First-principles data

* ordered InP0.4As0.4Sb0.2 (space group I-4m2, No. 119), (100)-oriented surface, 8.6 Å thick film: PBE calculated min. direct gap 0.913 eV
* Sc2CS (space group P3m1, No. 156): PBEsol calculated min. direct gap 1.276 eV
* YLuSe2F2 (space group R-3m), (11-20) surface, 4.0 Å film: PBE calculated min. direct gap 2.814 eV
* Hf3S5Se (space group Cm, No. 8), 2D slab, 1L: r2SCAN+D3(BJ) calculated min. direct gap 1.566 eV [measured: bulk Hf3S5Se (alloy, P-3m1): band gap 1.73 eV (300 K, optical absorption edge)]
* rock-salt cesium chloride, (110)-oriented surface, 17.5 Å thick film: HSE06+D3(BJ) calculated min. direct gap 5.324 eV [measured: bulk CsCl (CsCl type, Pm-3m): band gap 8.3 eV (mostly low-temperature values)]
* Sn3MgO4 (space group I4mm, No. 107), 2D slab, number of layers: 2: PBE0@PBE calculated min. direct gap 3.349 eV
* MgPbO2 (space group P4mm), sheet, 4 layers: rev-vdW-DF2 calculated min. direct gap 1.913 eV
* AlGa5N6 (space group P31m, No. 157), (10-10)-oriented surface, 9.5 Å thick film: PBEsol+D3(BJ) calculated min. direct gap 2.086 eV
* B3BiAsSb (space group P3m1, No. 156): HSE06 calculated min. direct gap 1.253 eV
* zirconia (space group P42/nmc, No. 137), (100)-oriented surface, 7.2 Å thick film: HSE06@PBE calculated min. direct gap 5.365 eV [measured: ZrO2 (tetragonal, P42/nmc): smallest direct gap 5.87 eV (film, nanostructure, 5 nm layers in Al2O3 nanolaminate, Al2O3 absorption subtracted, optical transmission and reflection)]
* anhydrite (calcium sulfate) (space group Cmcm, No. 63), (100)-oriented surface, 10.5 Å thick film: PBEsol calculated min. direct gap 5.803 eV
* Cu2WS2Se2 (space group Fmm2), sheet, 2 layers: PBE calculated min. direct gap 1.526 eV
* In2SeS (space group P3m1), sheet, 4 layers: HSE06@PBE calculated min. direct gap 1.490 eV
* rhombohedral Bi2Se3 (space group R-3m), sheet, 3 layers: PBE0@PBE calculated min. direct gap 1.415 eV [measured: Bi2Se3 (tetradymite-type, 2 quintuple layers, R-3m): optical gap 0.8 eV (few layers, film, 2 layers, optical absorption)]
* TiHf2S6 (space group C2/m, No. 12), 2D slab, number of layers: 2: HSE06 calculated min. direct gap 1.470 eV
* potassium tetrafluoroaluminate (space group I-4m2, No. 119), (100)-oriented surface, 7.3 Å thick film: HSE06@PBE calculated min. direct gap 8.578 eV
* rock-salt strontium sulfide, (001)-oriented surface, 14.8 Å thick film: HSEsol calculated min. direct gap 3.238 eV [measured: bulk SrS (NaCl type, Fm-3m): smallest direct gap 4.83 eV (single crystal, 2 K, direct gap at X point)]
* 3C-aluminum nitride, (110)-oriented surface, 4.7 Å thick film: LDA calculated min. direct gap 2.048 eV [measured: AlN (F-43m): smallest direct gap 5.93 eV (film, spectroscopic ellipsometry)]
* aluminum hydride (space group R-3c, No. 167), (11-20)-oriented surface, 6.7 Å thick film: PBEsol+D3(BJ) calculated min. direct gap 2.433 eV [measured: bulk AlH3 (R-3c): optical gap 3.72 eV (powder, UV-vis diffuse reflectance absorption edge)]
* potassium bismuth sulfide, (11-20)-oriented film, approx. thickness 10 Å, Na instead of the outermost K: PBEsol calculated min. direct gap 1.069 eV
* Ge2SbBiS5 (space group P3m1, No. 156): HSE06@PBE calculated min. direct gap 0.867 eV
* BiSbSe2Te (space group R3m, No. 160): revPBE+D3(BJ) calculated min. direct gap 0.316 eV [measured: BiSbSe2Te (alloy, R-3m): band gap 0.26 eV (5 K, onset of infrared transmittance)]
* PbCdSSe (space group R3m), (11-20) surface, 4.0 Å film: PBEsol calculated min. direct gap 2.146 eV
* NbLiS3 (space group R3c, No. 161): PBE calculated min. direct gap 1.007 eV